Simulation summary

wurtzite-derived zinc silicon nitride, Ru substituting for Zn, 12.5% Ru by r2SCAN → lattice parameter along the a axis 5.255 Å, unit cell dimension b 6.328 Å, lattice constant c 4.994 Å, average distance from the dopant site to its 4 nearest neighbors 2.153 Å, relative change in mean atomic volume 1.001 %
MgGaAlO4 (C2/m) by r2SCAN → lattice parameter along the a axis 9.341 Å, unit cell dimension b 2.825 Å, lattice constant c 9.498 Å
CsRbAg2ZrTe4 (P2) by r2SCAN → lattice parameter along the a axis 6.591 Å, unit cell dimension b 6.579 Å, lattice constant c 8.247 Å
Ta2Si (I4/mcm), Bi substituting for Si, 1 in 8 by r2SCAN → lattice parameter along the a axis 6.220 Å, lattice constant c 5.142 Å, average distance from the dopant site to its 10 nearest neighbors 2.765 Å, relative change in mean atomic volume 3.550 %
Hg3ZnTe4 (Amm2), As substituting for Te (next to 3 Hg and 1 Zn), 25% As by r2SCAN → lattice parameter along the a axis 4.414 Å, unit cell dimension b 9.011 Å, lattice constant c 12.62 Å, average distance from the dopant site to its 4 nearest neighbors 2.555 Å, relative change in mean atomic volume -6.827 %
In3AgP2Te2 (#115), Ge substituting for P, 1 in 8 by r2SCAN → lattice parameter along the a axis 4.321 Å, lattice constant c 12.76 Å, average distance from the dopant site to its 4 nearest neighbors 2.596 Å, relative change in mean atomic volume 0.484 %
Sr2ZrPbO6 (P21/c), Bi substituting for Zr, 1 in 4 by r2SCAN → lattice parameter along the a axis 5.851 Å, unit cell dimension b 5.951 Å, lattice constant c 10.17 Å, average distance from the dopant site to its 6 nearest neighbors 2.190 Å, relative change in mean atomic volume 1.585 %
Zn3PtRhIrY3 (#143) by r2SCAN → lattice parameter along the a axis 7.180 Å, lattice constant c 3.844 Å
GaPtCoTi (#160), Si substituting for Ga, 1 in 8 by PBEsol → lattice parameter along the a axis 4.255 Å, lattice constant c 10.40 Å, average distance from the dopant site to its 8 nearest neighbors 2.530 Å, relative change in mean atomic volume -0.324 %
Cs3Cl2Br (#164), O substituting for Cl, 1 in 8 by r2SCAN → lattice parameter along the a axis 4.998 Å, lattice constant c 12.13 Å, average distance from the dopant site to its 6 nearest neighbors 3.310 Å, relative change in mean atomic volume -2.592 %
Al2PdPt2Zr3Mg (#38) by r2SCAN → lattice parameter along the a axis 3.653 Å, unit cell dimension b 12.41 Å, lattice constant c 7.197 Å, ρ_calc 8.636 g cm⁻³, mean NN distance 2.679 Å, minimum nearest-neighbour distance 2.547 Å
Zr3W3Al2C4 (P3m1) by r2SCAN → lattice parameter along the a axis 3.146 Å, lattice constant c 19.18 Å
L21 Fe2MnSi, Li substituting for Fe, 1 in 16 by r2SCAN (remark: doubtful: the cells may be in different spin or electronic states, so their differences needn't come from the stated change) → lattice parameter along the a axis 5.599 Å, average distance from the dopant site to its 8 nearest neighbors 2.437 Å, relative change in mean atomic volume 2.814 %
Cr5CuSe8 (#119) by r2SCAN → lattice parameter along the a axis 7.417 Å, lattice constant c 10.49 Å
Zr5Ge3 (#193), Mn substituting for Zr (8-fold site), 1 in 20 by r2SCAN → lattice parameter along the a axis 8.051 Å, lattice constant c 5.599 Å, average distance from the dopant site to its 8 nearest neighbors 2.818 Å, relative change in mean atomic volume -1.078 %
BaSi2 (P6/mmm) by r2SCAN → lattice parameter along the a axis 4.118 Å, lattice constant c 5.116 Å, ρ_calc 4.277 g cm⁻³, mean NN distance 2.749 Å, minimum nearest-neighbour distance 2.378 Å; vs experimental value: a = 4.39, c = 4.83 Å (diffraction); BaSi2 (orthorhombic BaSi2 type, Pnma): density = 3.54 g/cm³